First-principles data

Calculations on hexagonal lutetium oxide (biaxial ε∥ = -1.5%, (0001) plane) with PBE+D3 yield a volume of 12.7 Å³ per atom. In experiments on unstrained Lu2O3 (I213), the volume is 14.02 Å³/atom (diffraction).

With PBE+D3(BJ), we obtain for InBN2 in P-4m2 a volume of 10.0 Å³ per atom.

Calculations on hcp aluminum in P6_3/mmc with SevenNet-0 (machine-learned potential) (remark: without LO-TO splitting) yield a highest zone-center phonon of 230 cm⁻¹.

Calculations on strontium palladium oxide (Sr2PdO3) in Immm (biaxial ε∥ = -0.75%, (100) plane) with GGA-PBE yield a volume of 15.4 Å³ per atom. When unstrained Sr2PdO3 (Immm) is measured, the volume is 15.05 Å³/atom (diffraction).

Calculations on strontium zirconium titanium oxide (Sr3ZrTi2O9) in P4/mmm (under biaxial strain of +2% in the (110) plane, other dimensions fixed) with rigid-ion Morse (force field) yield an energy relative to the unstrained cell of 12.55 meV/atom and a mean in-plane stress, positive in tension of 7.394 GPa.

With optB88-vdW, we obtain for CaTi4Se8 in R-3m (on the lattice of CaTi4S8) a density of states within about 0.4 eV of the Fermi level of 0.482 states/eV per atom.

With LDA, we obtain for YScTa2O8 in P2 (+1.5% biaxial strain in the (001) plane, other dimensions held) (remark: doubtful) a hole mass (harmonic mean over directions) of 3.140 m_e.

Calculations on ordered Ga1.5Al0.5O3 in R-3 with revPBE (remark: doubtful: it includes the strain energy of another functional's geometry) yield an energy relative to the R3 order of 2.263 meV/atom.

With bond-order (force field), we obtain for cadmium zinc telluride (Cd2ZnTe3) in Cm (Cm atomic arrangement) a transverse speed of sound in a polycrystal of 1.776 km/s and an elastic Debye temperature of 186.8 K.

With RPBE, we obtain for lithium strontium titanium hydride (LiSrTiH6) in F-43m (-3% strain applied along the [111] axis) a calculated band gap of 0.00 eV.

With r²SCAN, we obtain for PbSiGe2 in P-4m2 (remark: without LO-TO splitting) a highest zone-center phonon of 359 cm⁻¹.

With GFN1-xTB (tight binding), we obtain for ordered Sn0.125Si0.875 in R3m a volume of 23.0 Å³ per atom.

Calculations on cesium rubidium platinum chloride (CsRbPtCl6) in F-43m (under an applied pressure of 8 GPa) with r²SCAN yield a lowest optical phonon at the zone centre (negative if imaginary) of 77.27 cm⁻¹.

With AM05, we obtain for intermetallic Ba3Al2Sn2 in Immm a density of states within about 0.2 eV of the Fermi level of 0.383 states/eV per atom.

With GGA-PBEsol, we obtain for strontium zinc nitride (Sr2ZnN2) in I4/mmm (under biaxial strain of +2% in the (100) plane, other dimensions fixed) (remark: doubtful) a hole mass (harmonic mean over directions) of 0.752 m_e.

With r²SCAN, we obtain for zirconium vanadium carbide (ZrVC2) in R-3m (remark: without LO-TO splitting) a highest zone-center phonon of 696 cm⁻¹.